First-principles data

- LiO<sub>4</sub>I (I4<sub>1</sub>/a): HSE06@PBE calculated VBM–CBM gap 4.15 eV
- CsPbSnI5 (Fmmm): PBE (remark: doubtful) conduction-band effective mass 0.34 m₀
- ordered Hf<sub>0.5</sub>Ti<sub>0.5</sub>Se<sub>2</sub> (Cmmm), +4.5% [100] uniaxial strain, lateral dimensions fixed: r2SCAN ⟨d<sub>NN</sub>⟩ 2.573 Å, min. Hf–1NN distance 2.591 Å, distance from hafnium to the furthest atom in its first coordination sphere 2.857 Å
- AgAsO<sub>3</sub> (C2/c), strained +5.4% in shear between [100] and [010]: PBE ⟨d<sub>NN</sub>⟩ 1.808 Å, min. O–1NN distance 1.665 Å, distance from oxygen to the furthest atom in its first coordination sphere 1.812 Å
- Ir2CoAl (P3m1): PBEsol (remark: doubtful) magnetization M 0.28 μ_B/atom
- Ti<sub>2</sub>HfCN<sub>2</sub> (Immm), under 4 GPa: PBE distance from titanium to the furthest atom in its first coordination sphere 2.206 Å, relative volume change -1.502 %
- TiWCo<sub>4</sub> (F-43m): MACE-MPA-0 (machine-learned potential) speed of sound (longitudinal, polycrystalline) 5.466 km s⁻¹, isotropic aggregate V<sub>S</sub> 2.763 km s⁻¹, Debye temperature from elastic constants 400.4 K
- Rb3NaLi4S4 (P-43m): LDA directionally averaged hole effective mass (harmonic mean) 2.307 m₀
- hexagonal diamond elemental silicon (P6<sub>3</sub>/mmc): LAK calculated VBM–CBM gap 1.03 eV [experiment: band gap 1.2 eV (4-layer polytype, optical transmission)]
- ScGa<sub>2</sub>Y<sub>3</sub>N<sub>6</sub> (C2/m): r2SCAN directionally averaged hole effective mass (harmonic mean) 0.495 m₀
- YInN2 (Imm2): SevenNet-0 (machine-learned potential) average volume per atom 14.0 A^3/atom
- ordered IrGe<sub>0.25</sub>Si<sub>0.75</sub> (Pm): PET-OMat-S (machine-learned potential) K<sub>0</sub> 198 GPa
- SnSi<sub>2</sub> (I4/mmm), (110) in-plane biaxial strain of -2.25%: GFN1-xTB (tight binding) total energy per atom referenced to zero strain 12.54 meV atom⁻¹, half-trace of the in-plane stress tensor (compression negative) -6.392 GPa
- W<sub>2</sub>MoSnS<sub>8</sub> (P-6m2): GFN1-xTB (tight binding) (remark: doubtful: it relaxed to a cell whose proportions differ from the given one's by over 8%) calculated minimum direct band gap 1.002 eV
- CdI2-type MgI2 (P-3m1), -1% biaxial strain in the (0001) plane: r2SCAN+D3(BJ) calculated minimum direct band gap 4.707 eV
- rock-salt boron monophosphide: PBEsol density of states within about 0.2 eV of the Fermi energy 0.374 states/eV per atom, average Fermi velocity 11.01 10⁵ m/s, energy relative to zinc blende 986.6 meV atom⁻¹